First-principles data

When CdLi5Y4La2 [I4/mmm, #139] is calculated with SevenNet-l3i5 (machine-learned potential), the Hill-averaged shear modulus G_H is 10.51 GPa, the Young's modulus E in the Hill approximation is 28.49 GPa, the stiffness matrix element C11 is 52.24 GPa, the stiffness matrix element C12 is 19.49 GPa, the stiffness matrix element C13 is 29.43 GPa and the stiffness matrix element C33 is 36.78 GPa.

We ran PBEsol on Ag5Ge [R32, #155] and found that its incompressibility is 113 GPa.

When LaPdSb2 [P4/nmm] is calculated with SevenNet-l3i5 (machine-learned potential), the heat of formation is -0.90 eV/atom.

We ran r2SCAN on β-Ni4Mo (+2% isotropic strain within the (110) plane) and found that its cell length c is 3.593 Å, its density is 9.507 g/cm^3, its nearest-neighbor distance averaged over all atoms is 2.504 Å, its shortest center-to-vertex distance in the Mo coordination polyhedron is 2.513 Å, its maximum first-shell bond length around molybdenum is 2.567 Å and its out-of-plane strain normal to (110) is -2.111 %. When unstrained Ni4Mo (I4/m) is measured, a = 5.72, c = 3.564 Å.

We ran PBEsol on CrTi2SiC4 [P3m1] and found that its heat of formation is 0.05 eV/atom.

We ran PBEsol on Ga2Cu3Pt2 [R3m, #160] (uniaxially strained by +3% along [0001]) and found that its electronic density of states near the Fermi level (within about 0.2 eV) is 0.411 states/eV per atom, its elastic strain energy is 7.449 meV per atom and its uniaxial stress (tension positive) is 5.710 GPa.

We ran PET-OMat-S (machine-learned potential) on CoNb7 [Im-3m, #229] and found that its incompressibility is 178 GPa.

When Mn5ZnGa4 [P4/mmm] (+0.8% biaxial strain in the (001) plane) is calculated with r2SCAN, the magnetic moment is 1.40 μB/atom.

When MnCd3Te4 [R3m, #160] (magnetic moments reversed on every other (10-10) plane) is calculated with TASK, the magnetic moment is 0.00 μB/atom.

When GaAlS2Se [Cmc21, #36] is calculated with HSE06+D3, the mean atomic volume is 20.9 Å3/atom.

When perovskite MgGeO3 [Pnma, #62] is calculated with MACE-MPA-0 (machine-learned potential), the mean atomic volume is 9.5 Å3/atom. Measurements on MgGeO3 (C2/c) find a volume of 10.88 Å³/atom (293 K, diffraction).

When NbZr4C5 [I4/m, #87] is calculated with r2SCAN, the density is 6.797 g/cm^3, the nearest-neighbor distance averaged over all atoms is 2.303 Å, the a-axis lattice constant is 7.366 Å, the cell length c is 4.664 Å and the average of the 6 shortest interatomic distances from the Zr site is 2.338 Å.